DFT results

Q: What does N12 give for orthorhombic strontium stannate (Cmcm, #63) (remark: doubtful: it includes the strain energy of another functional's geometry)?
A: The E$_{f}$ is -2.17 eV/atom.

Q: What does SCAN+rVV10 give for Ga2AlBAs4 (P-42m)?
A: The average volume per atom is 20.1 A^3/atom.

Task: estimate the DFT-PBEsol result for rhombohedral potassium hexafluoroiodate (R-3, #148).
Answer: lowest zone-center optical phonon frequency (negative if imaginary) -41.38 1/cm, mean electronic dielectric constant ε$_{∞}$ 2.380, static refractive index n(0) averaged over directions 1.543 and birefringence Δn (n$_{e}$ − n$_{o}$) 0.031

Task: estimate the DFT-PBEsol result for orthorhombic PtTiCu$_{2}$ (Cmmm, #65) (remark: without LO-TO splitting).
Answer: highest-frequency Γ mode without LO–TO splitting 255 1/cm

Q: What does r2SCAN+SOC give for YZr3Al8 (R3m)?
A: The average volume per atom is 18.2 A^3/atom.

Q: What does WC give for trigonal Li$_{2}$BaSrAs$_{2}$ (P-3m1, #164)?
A: The hole effective mass (harmonic mean over directions) is 0.200 m0.

Q: What does DFT (LDA) give for Ge3SSe5 (P3m1)?
A: The DOS near E$_{F}$ (about ±0.2 eV) is 0.278 states/eV per atom.

Q: What does PET-MAD-S 1.6 (machine-learned potential) give for stannite Cu2CdSnSe4 (I-42m) (+4.5% uniaxial strain along [001])?
A: The average volume per atom is 24.8 A^3/atom.
In the lab, unstrained Cu2CdSnSe4 (I-42m) shows a volume of 24.26 Å³/atom (diffraction).

Q: What does DFT-r2SCAN give for rhombohedral AgSnP (R3m, #160)?
A: The m$_{e}$* is 0.22 m0.

Task: estimate the MGGAC result for rhombohedral Al$_{5}$P$_{2}$AsSb$_{2}$ (R3m, #160) (-3% (0001) biaxial strain, out-of-plane dimension fixed).
Answer: computed band gap 0.68 eV

Q: What does PET-OMat-S (machine-learned potential) give for 10H-silicon carbide (P3m1, #156) (+0.5% biaxial strain parallel to (10-10))?
A: The energy difference ΔE with respect to the unstrained lattice is 0.869 meV atom⁻¹ and the mean in-plane normal stress in the tension-positive convention is 2.624 GPa.

Task: estimate the WC result for BaPdSnSi2 (I4mm) (+4.5% shear strain between [001] and [110]).
Answer: DOS near E$_{F}$ (about ±0.2 eV) 0.365 states/eV per atom